First-principles data

According to DFT-r2SCAN, Ca2Ag3Al14 (R-3m) has an atomic volume of 18.4 Å³/atom.
At the r²SCAN+rVV10 level, Rb2K7Cl9 (Amm2) shows a magnetic moment per atom of 0.00 μ_B/atom.
At the DFT-r2SCAN level, B₂BaO₆Si (Cc, monoclinic) shows a magnetic moment per atom of 0.00 μ_B/atom.
At the DFT-r2SCAN level, Mg₂O₆RuSc (Pc, monoclinic) shows an energy above the convex hull of competing phases of 38 meV per atom.
At the r²SCAN+U level, Ba2Fe4Cr2O11 (R32) shows a magnetic moment per atom of 0.00 μ_B/atom.
According to DD-r²SCANH with spin-orbit coupling, inverse spinel dizinc stannate (Imma, orthorhombic) has a DD-r2SCANH minimum direct gap minus fundamental gap of 0.00 eV.
At the DFT-PBE level, CdF₅Lu (P6₃/mmc, hexagonal) shows a crystallographic density Dx of 6.68 g cm⁻³, an energy above the convex hull of competing phases of 101 meV per atom and an E_coh of 4.66 eV atom⁻¹.
According to DFT-PBE, rubidium orthoborate (P-1, triclinic) has a crystallographic density Dx of 3.40 g cm⁻³, an energy above the convex hull of competing phases of 8 meV per atom and an E_coh of 4.40 eV atom⁻¹.
According to DFT-PBEsol, As₂CrTi (P-3m1, trigonal) has an atomic volume of 16.2 Å³/atom.
At the HSEsol level, Au₂Cl₆FrK (I-4m2, tetragonal) shows a calculated minimum direct energy gap of 1.50 eV, a calculated band gap with SOC of 1.42 eV, a crystallographic density Dx of 4.89 g cm⁻³ and an energy above the convex hull of competing phases of 21 meV per atom.
At the r²SCAN+U level, Zn2MnWO6 (R3) shows a calculated minimum direct energy gap of 2.22 eV.
According to a fit to the RPA's screening (on r²SCAN's bands), KAlSi3O8 (Cm) has an inverse screening length μ of 1.38 Å⁻¹.
According to DFT-r2SCAN, K₅Mo₃O₃₁Re₈ (Amm2, orthorhombic) (remark: the magnetic order is undecided) has a magnetic moment per atom of 0.02 μ_B/atom.
At the r²SCAN+U level, LiNi₂O₄Rh (Cmmm, orthorhombic) shows an atomic volume of 9.3 Å³/atom.
According to r²SCAN+rVV10, delafossite BCuO₂ has a heat of formation of -1.18 eV atom⁻¹.
According to DFT-PBE, CsCl-type zirconium cobalt has a maximum on-site magnetic moment of 1.07 μ_B, a Js of 0.33 T, an absolute DOS spin polarization at EF of 48 % and an energy advantage of parallel spin alignment over the best alternative arrangement of 16 meV per magnetic atom.
According to DFT-PBE, TaAs2 (C2/m) has a bulk modulus K of 133 GPa.
At the r²SCAN+rVV10 level, Sr(PF6)2 (P-4m2) shows a heat of formation of -3.15 eV atom⁻¹.
According to r²SCAN+U, Sr2FeInO5 (Pnma) has a heat of formation of -2.44 eV atom⁻¹.
According to DFT-r2SCAN, GdRe₂Si₂ (I4/mmm, tetragonal) has an atomic volume of 17.2 Å³/atom.
According to the Hubbard-I limit (on PBEsol, with multiplets scaled to measurement), Eu₂Ge₂O₇ (C2/m, monoclinic) has a CT energy (filled bands → 4f) of 3.49 eV and a rare-earth valence (Hubbard-I) of 3.
At the DFT-HSE06 level, Cs₂F₆ScTl (Fm-3m, cubic) shows a calculated minimum direct energy gap of 6.60 eV.
At the DFT-r2SCAN level, dipotassium acetylide (Pnma, orthorhombic) shows an atomic volume of 23.8 Å³/atom. In the lab, K2C2 (C2/m) shows a volume of 32.07 Å³/atom (diffraction).
According to DFT-r2SCAN, Ni₆Se₂Si (I4mm, tetragonal) has a crystallographic density Dx of 7.77 g cm⁻³, an energy above the convex hull of competing phases of 51 meV per atom, an E_coh of 4.51 eV atom⁻¹ and a DOS at the Fermi level of 0.47 per eV per atom.
According to r²SCAN+U, F₆GaNi (P312, trigonal) has a crystallographic density Dx of 4.68 g cm⁻³ and an energy above the convex hull of competing phases of 54 meV per atom.
At the an independent-particle absorption spectrum (r²SCAN+rVV10, shifted to HSE06's gap) level, BiGaO3 (Cm) (gap: HSE06, wavelength: 589, thickness: 500) shows a calculated absorption onset relative to the band gap of 0.76 eV, a polarization anisotropy of the absorption onset of 0.52 eV, an optical absorption coefficient α at 589 nm of 0.00 per μm, a theoretical maximum solar cell efficiency for a film 500 nm thick of 0.0 %, a RI at 589 nm of 2.31 and a refractive-index anisotropy at 589 nm of 0.154.
At the DFT-r2SCAN level, KBaCu2S4 (Amm2) shows a magnetic moment per atom of 0.00 μ_B/atom.
According to DFT-HSE06, IrSeI (P3m1) has a calculated E_gap of 1.04 eV.
At the DFT-r2SCAN level, B₄EuTaW₄ (P4/m, tetragonal) shows a magnetic moment per atom of 0.00 μ_B/atom.
According to DFT-PBE, HfCo3B2 (P6/mmm) has a bulk modulus K of 255 GPa.
According to r²SCAN+rVV10, Na5TaO5 (C2/c) has a heat of formation of -2.23 eV atom⁻¹.
At the HSE06+D3 level, palladium(II) metaarsenate (P-31m, trigonal) shows an atomic volume of 10.3 Å³/atom.